According to LDA, the (0001) surface plane of alpha-Co (space group P63/mmc) (7.9 Å slab) has a magnetization M of 1.61 Bohr magnetons per atom.
At the PBEsol level, ordered Ge0.5Si0.5O2 (space group P21) shows a calculated energy band gap of 4.46 eV.
At the LDA level, O-site N (site 4 of 4) in ordered Ba0.5Sr0.5TiO3 (space group Cm) (16.7% N doping) shows a total magnetic moment per cell of 1 Bohr magnetons and a largest on-site spin moment of 0.281 Bohr magnetons.
At the PBEsol level, the (001) surface plane of Pt-Sn compound PtSn4 (space group Ccce) (9.6 Å slab) shows a mean nearest-neighbour distance of 2.683 Å, a film thickness measured between the outermost atomic centers of 8.585 Å and a minimum interatomic distance of 2.644 Å.
At the LDA level, Ti2GaAs3 (space group P-6m2) shows an electronic DOS in a window of about ±0.4 eV centered on the Fermi energy of 0.582 states/eV per atom.
According to PBEsol, a neutral vacant Sn site in ordered Si0.5Sn0.5 (space group F-43m) (32-atom host supercell) (remark: doubtful: the moment doesn't fit the electron count, so bands are partly filled on this k-mesh) has a total magnetic moment per cell of 0.535 Bohr magnetons and a largest on-site spin moment of 0.019 Bohr magnetons.
At the PBEsol level, the (111) surface plane of CaF2-type NiSi2 (15.6 Å slab) shows a surface energy σ of 1.22 J/m^2.
At the PET-OMat-S (machine-learned potential) level, Fe3Co (space group Pmma) shows a lowest zone-center optical phonon frequency (negative if imaginary) of 112.1 cm⁻¹.
At the PET-OMat-S (machine-learned potential) level, Li-site Zn in lithium gold sulfide (LiAuS) (space group Fddd) (sublattice concentration 1/8) shows an energy of substitution of 1.95 eV.
According to RPBE, the (001) surface of rock-salt CaSe (space group Fm-3m) (11.9 Å film) has a calculated energy band gap of 2.48 eV. As measured, bulk CaSe (Fm-3m) has a band gap of 3.85 eV.
According to r2SCAN, Zr substituting for Nb (8-fold site) in Nb2W2Mo (space group Cm) (10% Zr) has a lattice parameter along the a axis of 10.18 Å, a lattice parameter b of 3.213 Å, a c lattice constant of 7.203 Å, an average distance from the dopant site to its 8 nearest neighbors of 2.834 Å and a relative change in mean atomic volume of 0.697 %.
At the PBEsol level, the (11-20) surface plane of lithium silver fluoride (LiAgF2) (space group P63/mmc) (7.3 Å slab) shows a surface energy σ of 0.56 J/m^2.